{"compound": "BaAu5", "space_group": "No. 191", "method": "revPBE", "remark": "doubtful", "D(E) averaged from about 0.2 eV below to about 0.2 eV above EF [states/eV per atom]": 0.481}
{"compound": "Cd5ZnS6", "space_group": "No. 156", "system": "(0001)-plane biaxial strain: -1%", "method": "revTPSS", "theoretical VBM–CBM gap [eV]": 1.4}
{"compound": "TiSiO4", "space_group": "Cmmm", "system": "on the lattice of GeSiO4", "method": "DFT-PBEsol", "B0 [GPa]": 334}
{"compound": "CoAgAl", "space_group": "I4mm", "method": "rev-vdW-DF2", "average electron speed at the Fermi level [10⁵ m/s]": 4.549}
{"compound": "ordered LiTa0.5Nb0.5O3", "space_group": "No. 148", "system": "+1.5% [1-100] uniaxial strain", "method": "DFT-PBE", "volume per atom [Å^3/atom]": 11}
{"compound": "Ti3InN", "space_group": "Pm-3m", "method": "DFT-PBEsol", "volume per atom [Å^3/atom]": 14}
{"compound": "Mg2PbZn3Te6", "space_group": "P3m1", "method": "PET-MAD-S 1.6 (machine-learned potential)", "ΔEf [eV atom⁻¹]": -0.7}
{"compound": "RhPtAl2", "space_group": "No. 12", "method": "PET-OMat-S (machine-learned potential)", "B0 [GPa]": 161}
{"compound": "Sc3AlO6", "space_group": "No. 8", "system": "+0.8% [010] uniaxial strain", "method": "DFT-PBE", "energy relative to the unstrained structure [meV per atom]": 0.515, "uniaxial stress (+ tensile, − compressive) [GPa]": 2.033}
{"compound": "MgSO4", "space_group": "Cmcm", "experiment": "volume 11.03 Å³/atom (300 K, diffraction)", "method": "PET-OMat-S (machine-learned potential)", "volume per atom [Å^3/atom]": 12}
{"compound": "NaSbO3 (sodium metaantimonate)", "space_group": "No. 221", "method": "DFT (r2SCAN)", "ΔEf [eV atom⁻¹]": -1.7}
{"compound": "AlTaO4 (aluminum orthotantalate)", "space_group": "No. 109", "system": "(001)-plane biaxial strain: +3%", "method": "DFT-PBE", "electron effective mass m* [m₀]": 1.08}
{"compound": "monoclinic Li2MnO3", "system": "+1.6% strain along [010], no Poisson relaxation", "method": "DFT (LDA)", "net magnetization [μ_B/atom]": 0.0}
{"compound": "NbAs (niobium monoarsenide)", "space_group": "No. 225", "method": "DFT-PBE", "D(E) averaged from about 0.2 eV below to about 0.2 eV above EF [states/eV per atom]": 0.836, "average electron speed at the Fermi level [10⁵ m/s]": 5.575}
{"compound": "TiPdSi2", "space_group": "No. 26", "system": "(001)-plane biaxial strain: +3%", "method": "DFT-PBEsol", "remark": "doubtful: the average over energy may be far from the value at the Fermi level itself, and can even change the other way", "D(E) averaged from about 0.2 eV below to about 0.2 eV above EF [states/eV per atom]": 0.422}
{"compound": "NaCu4Se3", "space_group": "P4/mmm", "method": "DFT-PBEsol", "lowest zone-center optical phonon frequency (negative if imaginary) [cm⁻¹]": 47.58}